Calculations on Gd2VAsO8 [No. 51] (2 + 2 superlattice) with PBEsol+U yield a calculated electronic band gap of 3.64 eV.
With DFT-PBEsol, we obtain for IrRuO4 [P21/c] (1 + 1 superlattice) a volume of 9.5 Å3/atom.
Calculations on hexagonal close-packed aluminium with HISS yield a bulk modulus B of 84 GPa. Experimentally, Al (fcc, Fm-3m) has a bulk modulus of 72 GPa (isothermal).
Calculations on the Os-Al compound OsAl2 [No. 62] with DFT-PBEsol yield a heat of formation of -0.42 eV/atom.
Calculations on the Sc-Ti-Ni-Pt compound Sc3TiNiPt [No. 123] (1 + 1 superlattice) with WC yield a net magnetization of 0.00 μ_B/atom.
Calculations on Nb5RuSiGe [No. 25] (1 + 1 superlattice) with DFT-r2SCAN yield a heat of formation of -0.46 eV/atom.
Calculations on the cobalt nitride Co8N [No. 225] with SevenNet-l3i5 (machine-learned potential) yield a bulk modulus B of 175 GPa.
Calculations on a freestanding sheet of calcium indium sulfide Ca2In2S5 (two layers, parallel, S over In) with GW (G₀W₀@r2SCAN) yield a calculated electronic band gap of 2.35 eV.
With vdW-DF, we obtain for the Ba-Cu-Ag compound Ba4Cu3Ag3 [No. 10] (1 + 1 superlattice) a near-Fermi-level density of states (DOS, window half-width ≈ 0.4 eV) of 0.531 states/eV per atom.
With DFT-PBEsol, we obtain for AgInS2 [R3m] a near-Fermi-level density of states (DOS, window half-width ≈ 0.4 eV) of 0.169 states/eV per atom.
Calculations on Zn4S2TeSe [No. 17] (2 + 2 superlattice) with PET-OMat-S (machine-learned potential) yield a volume of 23.2 Å3/atom.
Calculations on a freestanding sheet of InGaSSe2 with HSE06+D3(BJ) (remark: doubtful) yield a CBM depth below vacuum of 3.82 eV.
With DFT-PBEsol, we obtain for the Mn-Co-Rh-Zn compound Mn2CoRhZn4 [No. 123] (1 + 1 superlattice) a C44 of 97.38 GPa and a ν (Hill average) of 0.331.
With DFT-HSE06, we obtain for the Ti-Cu compound TiCu2 [No. 191] (remark: doubtful: it includes the strain energy of another functional's geometry) a heat of formation of -0.03 eV/atom.
With DFT-r2SCAN, we obtain for the Ag-Cu-Ni compound Ag2CuNi [No. 65] (1 + 1 superlattice) a near-Fermi-level density of states (DOS, window half-width ≈ 0.4 eV) of 0.621 states/eV per atom.
With DFT (LDA), we obtain for the silver boride Ag2B [No. 194] a near-Fermi-level density of states (DOS, window half-width ≈ 0.4 eV) of 0.325 states/eV per atom.
With DFT-PBEsol, we obtain for the molybdenum tungsten boride MoWB4 [No. 160] (1 + 1 superlattice) a near-Fermi-level density of states (DOS, window half-width ≈ 0.4 eV) of 0.285 states/eV per atom.
With BEEF-vdW, we obtain for the Ti-Al-Sn compound Ti6AlSn [No. 164] (2 + 2 superlattice) (remark: doubtful: it includes the strain energy of another functional's geometry) a heat of formation of -0.27 eV/atom.
Calculations on the barium strontium oxide BaSrO4 [No. 2] (2 + 2 superlattice) with AM05 yield a volume of 15.6 Å3/atom.
Calculations on Sc2HfZrN4 [P4/mmm] (1 + 1 superlattice) with r2SCAN-L yield a near-Fermi-level density of states (DOS, window half-width ≈ 0.4 eV) of 0.224 states/eV per atom.
With TM, we obtain for the Nb-Cu-Ni compound NbCuNi [No. 74] (1 + 1 superlattice) (remark: doubtful: it includes the strain energy of another functional's geometry) a heat of formation of -0.04 eV/atom.
With MACE-MPA-0+D3(BJ) (machine-learned potential), we obtain for the thorium tin lead sulfide Th2SnPbS6 [No. 6] (1 + 1 superlattice) a bulk modulus B of 62 GPa.
With PBEsol+SOC, we obtain for UPS [No. 129] (remark: doubtful) a near-Fermi-level density of states (DOS, window half-width ≈ 0.4 eV) of 1.381 states/eV per atom, a largest on-site spin moment of 1.232 Bohr magnetons and a highest atom-resolved orbital moment m_L in absolute value of 1.569 Bohr magnetons. Measurements on it find an ordered moment of 1.6 μB (ZrSiS type, for U).
With PET-MAD-S 1.6 (machine-learned potential), we obtain for the Zr-Ta-V compound ZrTaV4 [No. 51] (2 + 2 superlattice) a volume of 15.8 Å3/atom.
With MN12-SX, we obtain for tetragonal yttrium orthoniobate a calculated electronic band gap of 5.79 eV. Measurements on YNbO4 (monoclinic fergusonite, C2/c) find a band gap of 4.55 eV (powder, UV-vis diffuse reflectance).
With DFT-PBEsol, we obtain for LaZrCo2SiGe [No. 10] (1 + 1 superlattice) a near-Fermi-level density of states (DOS, window half-width ≈ 0.4 eV) of 0.759 states/eV per atom.
With MACE-MPA-0 (machine-learned potential), we obtain for the Mo-Co-Ni compound MoCoNi3 [No. 8] a Voigt–Reuss–Hill shear modulus of 100.8 GPa, a Young's modulus (Voigt–Reuss–Hill average) of 263.5 GPa, a maximum zone-centre phonon frequency ω_max of the modelled cell of 227.4 cm^-1, a ν (Hill average) of 0.308, a polycrystalline longitudinal sound velocity of 6.207 km s⁻¹ and a v_t (polycrystal) of 3.272 km s⁻¹.
Calculations on the Co-Ni-Pt-Al compound Co2Ni3Pt3Al4 [No. 6] (1 + 1 superlattice) with DFT-PBEsol yield a near-Fermi-level density of states (DOS, window half-width ≈ 0.4 eV) of 0.796 states/eV per atom, an electron spin polarization in an energy window around E_F of -22.83 % and a largest on-site spin moment of 0.974 Bohr magnetons.
With EAM (force field), we obtain for the Zr-Fe-Ni-Co compound Zr8FeNiCo2 [No. 90] (2 + 2 superlattice) (remark: doubtful: it relaxed to a cell whose proportions differ from the given one's by over 8%) a volume of 18.0 Å3/atom.
Calculations on SnGeSi6 [No. 17] (2 + 2 superlattice) with DFT-PBEsol yield a hole effective mass m_h* harmonically averaged over directions of 0.193 m0.
With DFT-PBEsol, we obtain for TiGeO4 [No. 65] (1 + 1 superlattice) (remark: doubtful: two programs disagree under PBEsol) an index of refraction n for 589 nm light of 2.632 and an optical constant k at λ = 193 nm of 1.033.
With DFT-PBEsol, we obtain for L12 TaRh3 a near-Fermi-level density of states (DOS, window half-width ≈ 0.4 eV) of 0.588 states/eV per atom.